DFT results

trigonal MoSiC2 (P3m1) by PET-MAD-S 1.6 (machine-learned potential) => volume 11.5 Å³ per atom
cubic Tl2TeCl6 (Fm-3m), biaxial ε∥ = +1.5%, (001) plane by DFT (PBEsol) => calculated smallest direct gap 2.482 eV
monoclinic HfTiN2O (Cm), strained +1.12% in shear between [100] and [010] by DFT (PBEsol) => mean distance to the nearest neighbour 2.021 Å, shortest distance from Ti to its first shell of neighbours 1.906 Å, longest distance from Ti to its first shell of neighbours 2.301 Å
tetragonal HfZr2SnS8 (I-4) by DFT (PBEsol) => hole mass (harmonic mean over directions) 0.527 m_e
orthorhombic Al4PAs3 (Amm2) by DFT (PBEsol) => lattice constant a 3.979 Å, lattice constant b 7.960 Å, lattice constant c 11.26 Å, density 3.388 g/cm³, mean distance to the nearest neighbour 2.417 Å
CrFeNi2P2 (P-62m) by DFT (PBE) => volume 11.3 Å³ per atom
TaW3S4Se4 (P3m1), -0.5% uniaxial strain along [1-100] by GFN1-xTB (tight binding) => density of states within about 0.4 eV of the Fermi level 0.262 states/eV per atom, energy relative to the unstrained cell 0.237 meV/atom, uniaxial stress, positive in tension -0.867 GPa
rhombohedral SrTi2HfO6 (R32), pressurized to 6 GPa by BLYP => net magnetic moment 0.13 μB per atom
tungsten ditelluride (WTe2), isolated sheet by LAK => lowest optical phonon at the zone centre (negative if imaginary) 120.5 cm⁻¹
cubic Rb2InScF6 (Fm-3m) by PET-MAD-S 1.6 (machine-learned potential) => volume 19.4 Å³ per atom
rhombohedral Fe2Co4InPb (R-3m) by DFT (LDA) => largest spin moment on one atom 3.036 μB
trigonal Mn6O (P-31m), +1.5% strain along [0001], no Poisson relaxation by DFT (PBE) => calculated band gap 0.00 eV
monoclinic SbFeNi2O6 (P2_1/c) by PBE+U => net magnetic moment 0.10 μB per atom
clausthalite (lead selenide), -0.8% strain applied along the [110] axis by PET-MAD-S 1.6 (machine-learned potential) => volume 29.5 Å³ per atom [observed: unstrained PbSe (Fm-3m): volume 28.45 Å³/atom (120 K, diffraction)]
orthorhombic KCaBr2I (Pmma) by DFT (PBE) => formation energy -1.86 eV per atom
tetragonal strontium digermanide (SrGe2) (I4/mmm) by MACE-MPA-0 (machine-learned potential) => elastic constant C11 41.00 GPa, elastic constant C12 25.87 GPa, elastic constant C13 -1.64 GPa, elastic constant C33 117.5 GPa, elastic constant C44 -6.61 GPa
trigonal silver aluminum telluride (AgAlTe2) (P-3m1) by PET-OMat-S (machine-learned potential) => elastic constant C44 1.68 GPa, Poisson's ratio (Hill average) 0.442, longitudinal speed of sound in a polycrystal 3.131 km/s, transverse speed of sound in a polycrystal 1.011 km/s, elastic Debye temperature 116.5 K
cubic RhMn (Pm-3m) by DFT (PBE) (remark: not the ground state) => density of states within about 0.4 eV of the Fermi level 1.146 states/eV per atom, largest spin moment on one atom 3.547 μB [observed: RhMn (tetragonal CuAu (L1_0) type, P4/mmm): ordered moment 2.3 μB (for Mn, 77 K, neutron diffraction)]
orthorhombic Ta2AsP (Imm2) by MS2 (remark: doubtful: it includes the strain energy of another functional's geometry) => formation energy -0.76 eV per atom
trigonal CsKBr2 (P-3m1), biaxial ε∥ = +0.75%, (0001) plane by PET-OMat-S (machine-learned potential) (remark: without LO-TO splitting) => highest zone-center phonon frequency 114 cm⁻¹
tetragonal molybdenum monoarsenide (MoAs) (I4_1md) by MACE-MPA-0 (machine-learned potential) => elastic constant C44 86.46 GPa
rhombohedral LiGeSi (R3m) by PBE+D3 => density of states within about 0.2 eV of the Fermi level 0.286 states/eV per atom, mean Fermi velocity 7.703 10⁵ m/s
rhombohedral copper antimony diselenide (CuSbSe2) (R3m) by AM05 => density of states within about 0.2 eV of the Fermi level 0.452 states/eV per atom, mean Fermi velocity 3.651 10⁵ m/s
orthorhombic NaAgH2O2 (P2_12_12), +3% strain applied along the [100] axis by DFT (PBE) => mean electron effective mass 1.58 electron masses